Computed values

formula, space group, functional, volume [Å³/atom], lab value
BaPbMnTiO6, R3m, r2SCAN+U, 12, -
WIrBe₂, Fm3̄m, SCAN, 11, -
NaBa2Nb4O12, P4/mmm, r2SCAN, 14, -
pilsenite (Bi₄Te₃), -, r2SCAN+D4, 34, volume = 34.22 Å³/atom (diffraction)
Ta₂Zn₃Al₁₄Ge, R3̄m, r2SCAN, 16, -
Mn₁₇Fe₁₃O₄₀, P1̄, r2SCAN+U, 11, -
W₂OsIr, Pmm2, r2SCAN, 15, -
LiCaN, Pca2₁, r2SCAN, 14, -
K6Hf2TiTe6Cl3, P-31m, r2SCAN+rVV10, 30, -
KCuS₂, C2/c, r2SCAN, 27, -
FeSn2SbO8, Immm, r2SCAN+U, 12, -
CsHf3Bi4Sb, P3m1, r2SCAN, 34, -